Simulation summary

double perovskite GaNaK2F6 / HSE06 / computed band gap 8.71 eV
LaTeCl (Pnma) / HSE06 / computed band gap 1.54 eV
hexagonal Ni3Nb2Ge (P6_3/mmc) / r2SCAN / computed band gap 0.00 eV
Li4CuBeSi2 (P-6m2) / r2SCAN / computed band gap 0.00 eV
monoclinic Ga2Si2O7 (C2/m) / HSE06 / computed band gap 5.74 eV
rhombohedral CuScC2N4 (R-3m) / HSE06 / computed band gap 2.60 eV
monoclinic HfSe3 (P2_1/m) / HSE06 with spin-orbit coupling / computed band gap 0.89 eV [experimental value: optical gap = 1.02 eV (ZrSe3 type, diffuse reflectance spectroscopy)]
orthorhombic MgPbF4 (Cmc2_1) / HSE06 / computed band gap 6.36 eV
Ca2MgWO6 (P21/c) / DD-r2SCANH with spin-orbit coupling / computed band gap 5.79 eV
orthorhombic KH2Cl3 (Imm2) / HSE06 / computed band gap 7.08 eV
Bi2GaReO8 (Amm2) / HSE06 / computed band gap 4.42 eV
monoclinic Sr3GeS4 (Cm) / r2SCAN+rVV10 / computed band gap 2.25 eV
NaCaTaS4 (Pnma) / r2SCAN+rVV10 / computed band gap 2.84 eV
cubic TiK2TeO6 (Fm-3m) / G0W0 with spin-orbit coupling / computed band gap 3.45 eV
trigonal Au3TlS2 (P-3m1) / HSE06 / computed band gap 1.19 eV
monoclinic SbPSe3 (Cc) / r2SCAN+rVV10 / computed band gap 0.82 eV
monoclinic Sc2C3N6 (C2/m) / DD-r2SCANH / computed band gap 4.90 eV
Ag3PS4 (I-42m) / DD-r2SCANH with spin-orbit coupling / computed band gap 2.39 eV [experimental value: Ag3PS4 (Pmn21): optical gap = 2.43 eV (at room temperature, by diffuse reflectance)]
orthorhombic AgTlTeO3 (Iba2) / DD-r2SCANH with spin-orbit coupling / computed band gap 3.70 eV
monoclinic Bi2CsClF6 (C2/m) / HSE06 / computed band gap 5.95 eV
Li2YSbS4 (C2) / HSE06 / computed band gap 1.34 eV
rhombohedral InTeI (R3m) / r2SCAN+rVV10 / computed band gap 1.40 eV
rhombohedral CsGeF3 (R3m) / HSE06 / computed band gap 5.03 eV
rhombohedral Cu2BrCl (R-3m) / r2SCAN / computed band gap 0.76 eV
LuI2Br (P-1) / r2SCAN+rVV10 / computed band gap 3.55 eV
triclinic GaTe4NH2 (P1) / HSE06+D3 / computed band gap 0.89 eV
rhombohedral SnTi2BaO6 (R3m) / HSE06 / computed band gap 2.60 eV
orthorhombic Cu3LiNa2Se3 (Imm2) / HSE06 / computed band gap 1.15 eV
SrZnSnSe4 (I222), start: r²SCAN / GW (G0W0@r2SCAN) / computed band gap 2.91 eV [experimental value: SrZnSnSe4 (orthorhombic): band gap = 1.82 eV]
rhombohedral ScTl3F6 (R-3) / HSE06 / computed band gap 4.81 eV
SnP2S6 (R3) / HSE06 / computed band gap 2.27 eV [experimental value: band gap = 2.3 eV (layered rhombohedral R3, single crystal, UV-Vis-NIR transmission)]
rhombohedral Cu3NaK2P2 (R-3m) / HSE06 / computed band gap 1.77 eV